Calculated properties

At the r2SCAN+rVV10 level, Hg2CdCl6(0001) [P-31m] shows an ionization energy of 8.0 eV. According to Quantum ESPRESSO (PBE, charged gate), H|Ge2|CH3 at +3% strain with 12×10¹² electrons per cm² has a Stark contribution to the band-gap shift of -30 meV, a gate voltage of 1.39 V and a t_CET of 2.03 nm. At the r²SCAN level, interstitial H in Nd3CuAl5 [Pmma] (remark: 4f moments left out) shows a binding energy of a single interstitial H atom of 0.72 eV, a relaxation volume of one H interstitial of 0.3 Å3 and a change in the cell's net magnetic moment due to a single hydrogen interstitial of 0.00 Bohr magnetons. At the VASP (PBEsol) level, SnSe doped to 10^18.35 cm⁻³ with sodium and grown at 300 °C with the anion chemical potential a fraction 0.3 of the way from the anion-poor to the anion-rich limit shows a base-10 logarithm of the hole concentration per cm³ of 18.35, an acceptor level above the valence band maximum of 0.00147 eV, a common logarithm of the compensating charge per cubic centimetre of 12.3 and a dopant chemical potential relative to saturation of -0.293 eV. At the GGA-PBE level, SrPt2(0001) [P6/mmm] (alternative slab cut) shows a surface energy γ of 1.3 J m-2. At the r²SCAN level, LiSc2CCl2 [P-3m1] (face: (0 0 1)) shows a {0001} Wulff area fraction of 34 %. At the VASP (PBEsol with hybrid band edges) level, MoSe2 doped to 10^20.7 cm⁻³ with tantalum and grown at 1100 °C with the anion chemical potential a fraction 0.55 of the way from the anion-poor to the anion-rich limit shows a base-10 logarithm of the hole concentration per cm³ of 20.70, an acceptor level above the valence band maximum of 0.163 eV and a dopant chemical potential relative to saturation of -0.0474 eV. According to VASP (r2SCAN), +0.4%-strained Si with [Al] = 4 × 10¹⁴ cm⁻³ has an EB of 40.0 meV and a r_rms of 2.67 nm. According to r2SCAN+rVV10, MgAu2I4 [I4_1/a] has an atomic volume of 37 Å^3/atom. At the r²SCAN level, BeCd3 [P6_3/mmc] shows a formation energy of 0.3 eV atom⁻¹. At the VASP (rev-vdW-DF2) level, SiO2 with the CAN topology at 385 K and 4 bar (CF4/N2 mixture with 10% CF4, desorption pressure 0.02 bar) shows an uptake difference q_ads − q_des of 0.327 mmol/g. At the DFT code (PBEsol) level, HfO2: monoclinic HfO2 with 1 Ag, 2 N and 1 H added, and 3 O removed, structure 01d19d shows an energy change from the start of -0.57 eV. At the r²SCAN level, ZnBe2O3 [Cc] shows an E_hull (compound itself excluded from the hull) of 62 meV/atom. According to HSE06+D3, Rb2Ca2Mg3(CO3)6 [R-3] has a magnetic moment per atom of 0.0 μB/atom. According to r²SCAN, LaNi2Bi2 [P4/nmm] has a computed band gap Eg of 0.0 eV. As measured, PtPb (P63/mmc) has a formation enthalpy of -69.39 kJ/mol (high-temperature direct synthesis calorimetry). At the r²SCAN level, hexagonal PtPb shows a formation energy of -0.3 eV atom⁻¹. According to r2SCAN+rVV10, KSnCl3 [Cmc21] has a self-trapping energy EST of a hole of 1.00 eV and a hole polaron level above the VBM of 2.38 eV. At the r²SCAN level, Al2O3: the α-Al2O3(0001) surface with 1 Cl, 1 F and 2 H added, and 1 O removed, structure 90b3b6 shows an energy change from the start of -1.41 eV. According to G0W0 from r2SCAN, LiClO3 [C2/m] has a bandgap calculated with G0W0 of 9.63 eV. In the lab, ThOTe (P4/nmm) shows a density of 9.72 g/cm³ (PbFCl type, X-ray density, X-ray diffraction). According to r²SCAN, ThOTe [P4/nmm] has a crystallographic density Dx of 8.52 g/cc, an E_hull (compound itself excluded from the hull) of -92 meV/atom and an atomisation energy per atom of 6.58 eV atom⁻¹. At the r²SCAN level, Sr2MgGe2O7 [P-421m] shows an atomic volume of 15 Å^3/atom. At the r2SCAN+rVV10 level, Rb2SnCl6 [Fm-3m] shows an electron DOS mass of 0.48 m_e, a minimum directional electron effective mass of 0.50 m_e, an electron effective mass in the heaviest direction of 0.50 m_e, a CB to CB+1 separation ΔE at the CBM k-point of 3.54 eV, a valence-band DOS effective mass of 7.63 m_e and a minimum eigenvalue of the hole effective-mass tensor of 2.01 m_e. According to r²SCAN, CaPd2Si2(101) [I4/mmm] has a surface energy γ of 1.3 J m-2. At the r2SCAN+rVV10 level, Ca(OH)I [Pnma] shows a formation energy of -2.0 eV atom⁻¹. When Li2CdGeSe4 (orthorhombic) is measured, the density is 4.357 g/cm³ (calculated from X-ray cell). According to r2SCAN+rVV10, Li2CdGeSe4 [I-4] has a crystallographic density Dx of 4.36 g/cc, an E_hull (compound itself excluded from the hull) of -15 meV/atom and an atomisation energy per atom of 3.30 eV atom⁻¹. At the HSE level, Na3AlS3 [P2_1/c] shows a computed band gap Eg of 4.0 eV. At the VASP (RPBE) level, the Ru/Re(0001) overlayer system at 180 °C with −2% applied strain shows a normalized first moment of the d-projected DOS of -1.39 eV, a lowest exchange energy Eex with the second layer of 0.36 eV, a ΔE_ads(CO) of -1.50 eV and an adsorbed CO coverage of 0.29 ML. At the r²SCAN level, a (001) slab of TaO(AsO4) [P2_12_12_1] shows a surface energy γ of 1.2 J m-2. According to r²SCAN, BaDy2NiO5 [Immm] has a crystallographic density Dx of 8.17 g/cc and an E_hull (compound itself excluded from the hull) of 4 meV/atom. At the HSE level, K(PF6)Kr2 [Fm-3m] shows a computed lowest direct bandgap of 8.92 eV. According to vdW-DF3-opt2, CsAsO3 [R-3] has a formation energy of -1.5 eV atom⁻¹. According to r2SCAN+rVV10, CsInBr2 [Cmcm] has a computed lowest direct bandgap of 2.22 eV.